formula	space group	theory	f ion's valence in the Hubbard-I limit	energy to bring an electron from the filled bands into the f shell, in the Hubbard-I limit [eV]
Sm6Ge2RuS14	P3	the Hubbard-I limit (on PBEsol, with multiplets scaled to measurement)	3	2.1
CeGd3O6	Ia-3	the Hubbard-I limit (on PBEsol, with multiplets scaled to measurement)	3	7.0
Sm3Ru4Ge13	Pm-3n	the Hubbard-I limit (on PBEsol, with multiplets scaled to measurement)	3	1.3